Calculations on Cr2O6Te (P4_2/mnm) with r²SCAN yield a volume per atom of 10.4 A^3/atom. When it is measured, the volume is 10.35 Å³/atom (diffraction).
With HSE, we obtain for a neutral Ge vacancy (6-fold site) in CoPtGe2 (P21/m) (32-atom cell) a near-Fermi-level density of states (DOS, window half-width ≈ 0.4 eV) of 0.281 states/eV per atom.
With rev-vdW-DF2, we obtain for Sn at the Ta position in Mo3TaW2 (P4/mmm) (1 in 4) (remark: doubtful: it includes the strain energy of another functional's geometry) a substitution energy E_sub of 1.25 eV.
With LDA, we obtain for a neutral O interstitial in La4GeP2Se (P2/m) (32-atom cell) a near-Fermi-level density of states (DOS, window half-width ≈ 0.4 eV) of 0.303 states/eV per atom.
With vdW-DF3-opt2, we obtain for a (010)-cut slab of Mo3V (about 9 Å thick ({110} on the underlying cubic axes), with Nb for the outermost V) (remark: doubtful) a near-Fermi-level density of states (DOS, window half-width ≈ 0.2 eV) of 0.771 states/eV per atom.
With GGA-PBEsol, we obtain for a (100) film of RhPdAs (about 8 Å thick (on the ordered crystal's own axes), with Co for the outermost Rh) a near-Fermi-level density of states (DOS, window half-width ≈ 0.2 eV) of 0.712 states/eV per atom, a spin polarization near the Fermi level of -3.70 % and a largest on-site spin moment of 0.226 μ_B.
Calculations on Sn at the In position (11-fold site) in CaIn5Pd (P4/mmm) (1 in 20) with PET-OMat-S (machine-learned potential) yield a substitution energy E_sub of 0.04 eV.
With MACE-MPA-0 (machine-learned potential), we obtain for neutral antisite Al on the Zn sublattice in AlLaZn (Pnma) (24-atom cell, from the pure elements) an E_form of -0.06 eV.